Computed values

Crystal & Symmetry & expt. & Method & Remark & Heat of formation [eV/atom] \\
\hline
Ge2SSe2Te & P3m1 & - & rVV10 & - & -0.09 \\
lanthanum gallium telluride La$_{2}$GaTe & R$\bar{3}$m, No. 166 & - & HSE06 & doubtful: it includes the strain energy of another functional's geometry & -1.19 \\
CrCu$_{3}$ intermetallic & Pm$\bar{3}$m, No. 221 & - & HSE06 & - & 0.08 \\
Ru$_{3}$TiAl$_{2}$ intermetallic & P$\bar{3}$m1, No. 164 & - & PBEsol & - & -0.72 \\
magnesium indium niobium oxide Mg$_{4}$InNbO$_{8}$ & F$\bar{4}$3m, No. 216 & - & PBEsol & - & -2.57 \\
V2MoRh & Fm-3m & - & r²SCAN & - & -0.25 \\
niobium gallium carbide Nb$_{6}$Ga$_{2}$C & P4/mmm, No. 123 & - & PBEsol & - & -0.28 \\
zirconium platinum germanide ZrPtGe & P$\bar{6}$2m, No. 189 & - & LAK & doubtful: it includes the strain energy of another functional's geometry & -0.97 \\
MgIn2Se2Te2 & C2 & - & MACE-MPA-0 (machine-learned potential) & - & -0.63 \\
HgGeS & P3m1, No. 156 & - & LDA & doubtful: it relaxed to a cell whose proportions differ from the given one's by over 8% & -0.25 \\
Sc3GaN & Pm-3m & - & rev-vdW-DF2 & - & -1.26 \\
BaPdSe2O6 & C2/c & - & AM05 & - & -1.24 \\
SrZnHgAl$_{2}$ intermetallic & Cmcm, No. 63 & - & SCAN & doubtful: it includes the strain energy of another functional's geometry & -0.44 \\
Ta$_{2}$Co intermetallic & I4/mcm, No. 140 & - & MS-PBEl & doubtful: it includes the strain energy of another functional's geometry & -0.24 \\
SmIrPt intermetallic & Imma, No. 74 & - & PBEsol & - & -0.79 \\
Na4HCl2Br & P2/m & - & vdW-DF3-opt2 & doubtful: it includes the strain energy of another functional's geometry & -1.46 \\
cesium gold oxide CsAuO & Cmcm, No. 63 & - & PBEsol & - & -0.82 \\
strontium titanium niobium oxide SrTiNb$_{2}$O$_{8}$ & C2/m, No. 12 & - & mBEEF & - & -3.15 \\
Gd2Co2Si5Ge & Amm2 & - & HSE06 & - & -0.55 \\
Mg2PtGaO6 & R3 & - & MACE-MPA-0 (machine-learned potential) & - & -1.81 \\
BaCaSi4 & I-4m2 & - & LDA & - & -0.41 \\
β-K2SO4-type barium orthosilicate & - & formation enthalpy = -2287.8 kJ/mol (298 K) & SevenNet-0 (machine-learned potential) & - & -3.02 \\
HPbSeBr & C2/m, No. 12 & - & LDA & doubtful: it includes the strain energy of another functional's geometry & -0.55 \\
LiBaSF & P4/nmm, No. 129 & - & PBEsol & - & -2.54 \\
MgWPd$_{6}$ intermetallic & P4/mmm, No. 123 & - & optB86b-vdW & - & -0.31 \\
ordered Ca$_{0.2}$Ba$_{0.8}$Se$_{0.6}$S$_{0.4}$ & Cm, No. 8 & - & PBEsol & - & -2.07 \\
FeAsF$_{6}$ & R$\bar{3}$, No. 148 & - & r²SCAN & not the ground state & -2.28 \\
thallium copper niobium sulfide TlCu$_{2}$NbS$_{4}$ & Ama2, No. 40 & - & r²SCAN+SOC & - & -0.75 \\
cadmium indium sulfide & P$\bar{4}$2m, No. 111 & - & HSE06 & - & -0.69 \\
kusachiite (copper bismuth oxide) & - & - & HSE06 & not the ground state & -1.02 \\
ordered Ba$_{0.75}$Ca$_{0.25}$Te & P4/mmm, No. 123 & - & PBEsol & - & -1.72 \\
L12 PdAu3 & Pm-3m & PdAu3 (alloy, Fm-3m): formation enthalpy = -32 kJ/mol (298 K, direct reaction calorimetry) & SCAN & - & -0.09 \\